DFT results

3C-gallium(III) phosphide, temperature: 300 | DFT-r2SCAN | c-axis κ_lat at 300 K from first-principles Boltzmann transport (r²SCAN) 102.16 W m⁻¹ K⁻¹ | increase in κL from natural abundance to isotopically pure at 300 K in r2SCAN 10.68 % [experimental value: thermal conductivity 110 W/(m K) (300 K)]
PbBi2Se4 (No. 166) | r2SCAN+rVV10 | K0 37 GPa
Na7Cd5 (C2/m), (31-2) surface | r2SCAN+rVV10 | electron work function 3.07 eV
Sr-åkermanite (strontium magnesium disilicate) (No. 113) | DD-r2SCANH with spin-orbit coupling | calculated E_gap 8.44 eV [experimental value: optical gap 7.29 eV (powder, 10 K, host exciton peak in synchrotron VUV excitation spectrum)]
Tb5Te4 (No. 87) | r2SCAN+rVV10 (remark: 4f moments left out) | net magnetic moment μ 0.00 Bohr magnetons per atom
BaZn2O3 (No. 33) | DFT-r2SCAN | density ρ 5.92 g/cc | E_compound − E_competing phases 7 meV per atom | atomisation energy per atom 4.30 eV/atom
ZnSnSbAs (No. 9) | DFT-r2SCAN | K0 54 GPa
Ca3LaTe4 (No. 221) | DFT-r2SCAN | optical transmission window width above the lowest-energy plasmon 0.11 eV | width of the photon-energy interval showing hyperbolic behaviour 0.00 eV | C* 11 | lightness L* 47 | a* (CIE 1976 L*a*b*) -5 | b* component in CIE L*a*b* color space -10
Fe8In2Si (No. 12) | DFT-r2SCAN | ΔHf 0.04 eV/atom
Mg2Te3O8 (No. 15) | strained cells' stresses (r2SCAN) | longitudinal elastic constant cl (input to AMSET) 97 GPa
GdScO3 (Pnma) | DFT-r2SCAN | ΔHf -3.80 eV/atom
thorium digermanide (No. 63) | DFT-r2SCAN | width of the photon-energy interval showing hyperbolic behaviour 0.00 eV | C* 1 | lightness L* 77 | a* (CIE 1976 L*a*b*) 0.00 | b* component in CIE L*a*b* color space 1 | minimum plasma frequency over polarization directions 2.00 eV
MgNiGe2O6 (C2/c) | r2SCAN+U | K0 139 GPa
(311)-oriented indium(III) antimonide-I surface | r2SCAN+rVV10 | E_surf 0.64 J/m²
CaFe2O4 (Fd-3m) | r2SCAN+U | K0 157 GPa [experimental value: CaFe2O4 (Pnma): bulk modulus 159 GPa (single crystal, single-crystal X-ray diffraction under pressure)]
GaCrO3 (No. 12) | DFT-r2SCAN | rigidity modulus 81 GPa | Young's modulus E 212 GPa
NaPN2 (No. 122), temperature: 300 | Boltzmann equation in PET-MAD, on a structure that the potential relaxed and DFT didn't | mean lattice thermal conductivity κL at 300 K (BTE, machine learning potential) 14.69 W m⁻¹ K⁻¹ | phonon thermal conductivity in the direction of highest conductivity at 300 K from Boltzmann transport calculations with an ML potential 16.39 W m⁻¹ K⁻¹ | phonon thermal conductivity κph in the direction where it is lowest, from the Boltzmann equation with an ML potential at 300 K 11.30 W m⁻¹ K⁻¹ | anisotropy factor κ_lat(max)/κ_lat(min) at T = 300 K from the BTE with MLIP force constants 1.45 | isotopically pure mean κL at 300 K (MLIP, BTE) 14.70 W m⁻¹ K⁻¹ | mean ratio of phonon linewidth to phonon frequency at 300 K from the Boltzmann equation with MLIP force constants 1.45 %
HfTi2O (Cmmm) | DFT-r2SCAN | K0 161 GPa
Na3Co2AlO6 (C2/m) | r2SCAN+U | electronic contribution to the dielectric constant 4.10 | wavenumber of the lowest optical phonon at the Γ point 205 cm⁻¹ | highest zone-centre vibrational frequency including the LO shift 700 cm⁻¹ | frequency of the softest polar mode 205 cm⁻¹ | birefringence in the static limit 0.695
Ba2Sr3Pd (No. 63) | DFT-r2SCAN | highest magnetic moment on any atom 0.05 μB | magnetic polarization J 0.00 T | spin polarization ratio at the Fermi energy (absolute value) 0.00 % | E(lowest non-FM order) − E(FM) -12 meV per magnetic atom
orthorhombic perovskite praseodymium indate | PBEsol, with the gap widened to HSE06's (remark: 4f levels left out) | electronic part of the relative permittivity after widening the bandgap to that of HSE06 4.3 | static relative permittivity εr with the bandgap opened to match HSE06 25.4
Ag2HgSiSe3S (No. 8) | r2SCAN+rVV10 | atomic volume 24.2 Å3/atom
(100)-oriented MgHfN2 surface (No. 141) | DFT-r2SCAN | VBM depth below vacuum 4.14 eV
ZrNb2C3 (No. 164), spin-orbit: if heavy | DFT-r2SCAN | 300 K resistivity of 8-nm-wide square nanowires from r2SCAN, corrected for spin-orbit interaction where applicable 42.2 μΩ cm